Computed values

crystal & symmetry & case & experimental value & functional & remark & result \\
\hline
Se₄SnZr & Imma & - & - & MS2 & doubtful: it includes the strain energy of another functional's geometry & formation energy from the elements -0.9 eV atom⁻¹ \\
half-Heusler BiNiSc & F4̄3m & -2.4% biaxial strain in the (001) plane & - & LDA & - & atomic volume 18 Å3/atom \\
ilmenite-type MgMnO₃ & - & - & - & PBE & - & CBM effective mass 4.62 m_e \\
TaNbW2O8 & Cmm2 & +2% biaxial strain in the (010) plane & - & r2SCAN & doubtful: the cells may differ in a second way, such as a distortion that only some of them made, so their differences needn't come from the stated change & b-axis length 6.880 Å; density 9.003 g/cm³; mean nearest-neighbor separation 2.007 Å; minimum first-shell coordination distance d_min of O 1.926 Å; maximum first-shell bond length around oxygen 2.171 Å; strain perpendicular to the (010) plane -1.486 % \\
Al₆As₃PSb₂ & Pmm2 & -2.4% uniaxial strain along [010] & - & LDA & - & lattice parameter along the a axis 3.991 Å; b-axis length 4.091 Å; cell length c 17.45 Å; density 3.854 g/cm³; mean nearest-neighbor separation 2.470 Å; minimum first-shell coordination distance d_min of Al 2.388 Å \\
Ba₃CaOSb₂ & P4/mmm & - & - & PBE & - & formation energy from the elements -1.2 eV atom⁻¹ \\
SnGe7Si4 & P3m1 & - & - & GFN1-xTB (tight binding) & - & bulk modulus B 70 GPa \\
orthorhombic tridymite (silicon dioxide) & C222₁ & -2% uniaxial strain along [001] & unstrained SiO2 (C2221): volume 15.08 Å³/atom (diffraction) & Tersoff (force field) & - & atomic volume 15 Å3/atom \\
C₃Si₂Ta₅ & C2/m & at 3 GPa & - & PET-OMAD-S (machine-learned potential) & - & atomic volume 13 Å3/atom \\
HgPbSeTe & R3m & - & - & r2SCAN & - & lowest zone-centre optic mode frequency (negative when imaginary) 32.55 cm⁻¹ \\
Mo₃ReS₈ & Pmm2 & +1.6% biaxial strain in the (010) plane & - & GFN1-xTB (tight binding) & doubtful: it relaxed to a cell whose proportions differ from the given one's by over 8% & average DOS within approximately ±0.4 eV of the Fermi level 0.282 states/eV per atom; ΔE vs. the undeformed cell 4.947 meV per atom; average in-plane stress (tensile positive) 2.758 GPa \\
ordered Sn₀.₅Ge₀.₂₅Si₀.₂₅ & Pmm2 & -0.5% biaxial strain in the (001) plane & - & r²SCAN+D3(BJ) & - & atomic volume 27 Å3/atom \\
ordered Si₀.₅Ge₀.₅ & R3̄m & - & - & GFN1-xTB (tight binding) & - & elastic constant C44 35.87 GPa \\
CrCu₆Zr & Pmm2 & - & - & MACE-MPA-0 (machine-learned potential) & - & formation energy from the elements 0.1 eV atom⁻¹ \\
Cs₂HgS₂ & Pbam & +2.4% biaxial strain in the (010) plane & - & MACE-MPA-0 (machine-learned potential) & - & atomic volume 40 Å3/atom \\
Na4TiP2O9 & Cmme & +1% uniaxial strain along [001] & - & PET-OMAD-S (machine-learned potential) & - & lowest zone-centre optic mode frequency (negative when imaginary) -99.79 cm⁻¹ \\